DFT results

crystal & space group & case & functional & remark & result & lab value \\
\hline
trigonal ZnHg₃S₂Te₂ & P3m1 & - & vdW-DF2 & - & volume 32.8 Å^3/atom & - \\
rhombohedral Au₃Mg₄Ge & R3̄m & - & PET-MAD-S 1.6 (machine-learned potential) & - & lowest zone-center optical phonon frequency (negative if imaginary) 38.22 cm^-1 & - \\
orthorhombic Nb₆PbO₁₆ & Amm2 & - & PBEsol & doubtful & directionally averaged hole effective mass (harmonic mean) 1.951 m₀ & - \\
tetragonal Co₄Ba₄SiGe₃ & I4mm & - & optB88-vdW & - & calculated VBM–CBM gap 0.00 eV & - \\
Cs4AuH3 & Fmmm & Fmmm order & r2SCAN & - & volume 37.0 Å^3/atom & - \\
tetragonal CuAg₂SbS₄ & I4̄2m & - & PET-MAD-S 1.6 (machine-learned potential) & - & lowest zone-center optical phonon frequency (negative if imaginary) 44.78 cm^-1 & - \\
orthorhombic NiCoTa₄ & Cmme & - & r2SCAN & - & ΔEf -0.21 eV/atom & - \\
monoclinic C₇H₁₂Cl₆N₆O₆ & C2 & at 2 gigapascals & PET-OMat-S+D3(BJ) (machine-learned potential) & - & lowest zone-center optical phonon frequency (negative if imaginary) 36.48 cm^-1 & - \\
trigonal SnHf₄S₈Te₂ & P3m1 & - & HSE06 & - & N(E) within ~0.4 eV of EF 0.227 states/eV per atom & - \\
cubic V₃MgN & Pm3̄m & - & TPSS & - & magnetization M 0.30 μB/atom & - \\
tetragonal Co₄Mn₂SiGe & P4/mmm & -1% isotropic strain within the (001) plane & PBEsol & - & N(E) within ~0.2 eV of EF 0.309 states/eV per atom; DOS spin polarization near EF 94.21 %; largest local magnetic moment (spin contribution) 3.041 μB; elastic strain energy 1.918 meV per atom; average in-plane stress (tensile positive) -2.945 GPa & - \\
orthorhombic InCuTe₂ & Pmn2₁ & - & r2SCAN & - & ΔEf -0.32 eV/atom & InCuTe2 (I-42d): formation enthalpy -107.1 kJ/mol, or -0.2775 eV/atom \\
tetragonal IrNb & P4/mmm & - & HSE12s & - & volume 15.5 Å^3/atom & volume 15.68 Å³/atom (diffraction) \\
rhombohedral CuSr₈N₄ & R3̄m & - & optPBE-vdW & doubtful: it includes the strain energy of another functional's geometry & ΔEf -0.61 eV/atom & - \\
orthorhombic Au₂RbCsSSe & Amm2 & - & PET-MAD-S 1.6+D3(BJ) (machine-learned potential) & - & compression modulus 17 GPa & - \\
orthorhombic Ag₂CoMgCs₂S₄ & C222 & - & HSE06 & - & volume 27.6 Å^3/atom & - \\